Q: What does DFT (LDA) give for Os substituting for Ru in Ta2RuNiSn2 (space group I-42d) (1 in 4) (remark: doubtful: it includes the strain energy of another functional's geometry)?
A: The substitution energy is 0.3 eV.

Q: What does GAM give for the (11-20) Mo2TaCN2 surface (space group No. 187) (7.2 Å film) (remark: doubtful: it includes the strain energy of another functional's geometry)?
A: The surface energy is 2.5 J/m2.

Q: What does r2SCAN+D3(BJ) give for a substitutional Cl impurity at the Se site (site 2 of 4) in GaInSe2 (space group No. 187) (1 in 24)?
A: The lattice constant a is 3.901 Å, the lattice constant c is 32.88 Å, the mean distance from the doped site to its 3 nearest neighbours is 2.591 Å and the change in volume per atom is 0.496 %.

Experimentally, MoVO5 (P4/n) has a volume of 13.30 Å³/atom (diffraction).
Q: What does BEEF-vdW give for MoVO5 (space group No. 85) (remark: doubtful)?
A: The volume is 15 Å³/atom.